{"compound": "CaAs3", "space_group": "#2", "method": "r²SCAN+rVV10", "ΔE_f [eV per atom]": -0.7}
{"compound": "anatase titanium dioxide", "expt.": "band gap 3.3 eV (anatase)", "method": "HSE06", "theoretical bandgap [eV]": 3.6}
{"compound": "IrAsTe", "space_group": "#29", "method": "r²SCAN+rVV10", "theoretical bandgap [eV]": 0.9}
{"compound": "vanadium pentoxide", "space_group": "#43", "expt.": "V2O5 (Pmmn): density 3.36 g/cm³ (293 K); V2O5 (orthorhombic, Pmmn): cohesive energy 3802 kJ/mol, or 5.629 eV per atom (atomization energy at 0 K)", "method": "r2SCAN", "density ρ [g/cm³]": 2.23, "decomposition energy ΔE_d (compound minus competing phases) [meV/atom]": 40, "crystal binding energy relative to isolated atoms [eV per atom]": 5.79}
{"compound": "K4SmZn3", "space_group": "#164", "method": "r2SCAN", "remark": "4f moments left out", "net spin moment [μB/atom]": 0.0}
{"compound": "KGd5S6", "space_group": "C2/m", "method": "r2SCAN", "atomic volume [Å^3/atom]": 23}
{"compound": "MgNiO2(OH)2", "space_group": "P21/c", "method": "r²SCAN+rVV10", "ΔE_f [eV per atom]": -1.5}
{"compound": "Eu3SnI2", "space_group": "#164", "method": "r²SCAN+U, with Eu²⁺ and U = 5 eV", "bottom of the unoccupied 4f states (r2SCAN+U) [eV]": 7.5, "r2SCAN+U energy of the highest occupied 4f state [eV]": -2.0}
{"compound": "Mn2Co5P", "space_group": "#123", "method": "r2SCAN", "net spin moment [μB/atom]": 1.9}
{"compound": "Hf2Rh", "space_group": "#140", "method": "PBE", "atomic volume [Å^3/atom]": 20}
{"compound": "Ni(ClO2)2Cl2", "space_group": "#12", "method": "r²SCAN+U", "density ρ [g/cm³]": 2.54, "decomposition energy ΔE_d (compound minus competing phases) [meV/atom]": 101}
{"compound": "Ti3CuP2", "space_group": "P-4m2", "method": "r2SCAN", "ΔE_f [eV per atom]": -0.9}
{"compound": "KNi2AlO6", "space_group": "#162", "method": "r²SCAN+rVV10", "ΔE_f [eV per atom]": -1.8}
{"compound": "BeNi2O5", "space_group": "P3m1", "method": "HSE06", "theoretical bandgap [eV]": 1.5}
{"compound": "EuMg(CO3)2", "space_group": "Pmc21", "method": "r2SCAN", "remark": "the magnetic order is undecided", "largest atom-resolved magnetic moment [μB]": 6.71, "saturation magnetisation μ_0M_s [T]": 0.74, "FM stabilisation energy against the most favourable competing order [meV per magnetic atom]": 0.0}
{"compound": "Cs4AuTlSn3", "space_group": "Cc", "method": "PBE", "atomic volume [Å^3/atom]": 45}
{"compound": "HfNbSnB", "space_group": "#164", "method": "PBE", "theoretical bandgap [eV]": 0.0}
{"compound": "SrSnN2", "space_group": "#166", "method": "r2SCAN", "optical dielectric constant calculated with r2SCAN": 7.17}
{"compound": "Lu2CoIrO6", "space_group": "P21/c", "method": "r²SCAN+U", "density ρ [g/cm³]": 10.39, "decomposition energy ΔE_d (compound minus competing phases) [meV/atom]": 52}
{"compound": "Pd6PtHg2Tl", "space_group": "Cmmm", "method": "r2SCAN", "shear modulus μ [GPa]": 32, "Young's modulus (Y) [GPa]": 90}
{"compound": "cesium iodate", "space_group": "#160", "expt.": "band gap 4.2 eV (powder); CsIO3 (cubic, Pm-3m): density 4.85 g/cm³", "method": "r²SCAN0", "theoretical smallest direct band-gap energy E_g,dir [eV]": 5.45, "density ρ [g/cm³]": 5.04, "decomposition energy ΔE_d (compound minus competing phases) [meV/atom]": -84}
{"compound": "Ba2Pt3O8", "space_group": "#12", "system": "compare: mixture", "method": "RPBE", "V_RPBE [Å^3/atom]": 16.20, "formation energy computed using the RPBE functional [eV per atom]": -1.150}
{"compound": "ZrNbAl", "space_group": "#62", "method": "r2SCAN", "density ρ [g/cm³]": 6.06, "crystal binding energy relative to isolated atoms [eV per atom]": 5.54, "N(E_F) [per eV per atom]": 0.84}
{"compound": "Cs2CaSn4", "space_group": "C2/c", "method": "HSE06", "theoretical smallest direct band-gap energy E_g,dir [eV]": 1.44}
{"compound": "LiTi2V2O6", "space_group": "#12", "method": "HSE06", "theoretical smallest direct band-gap energy E_g,dir [eV]": 1.74, "density ρ [g/cm³]": 4.60}
{"compound": "BeAlON", "space_group": "#164", "method": "r2SCAN", "atomic volume [Å^3/atom]": 8}
{"compound": "PbSbO2Br", "space_group": "#63", "method": "r²SCAN+rVV10", "net spin moment [μB/atom]": 0.0}
{"compound": "Na2TeO4", "space_group": "P2/c", "expt.": "Na2TeO4 (phase not stated): formation enthalpy -1270.7 kJ/mol (298 K)", "method": "PBE", "ΔE_f [eV per atom]": -1.3}
{"compound": "Li3Ag3F13", "space_group": "#2", "method": "r2SCAN", "net spin moment [μB/atom]": 0.1}
{"compound": "WMoPt2", "space_group": "Pmm2", "system": "no spin", "method": "r2SCAN", "ΔE_f [eV per atom]": -0.3}
{"compound": "RbPdCrF6", "space_group": "#47", "method": "r²SCAN+U", "atomic volume [Å^3/atom]": 15}
{"compound": "Ta2W", "space_group": "#139", "method": "r2SCAN", "ΔE_f [eV per atom]": -0.1}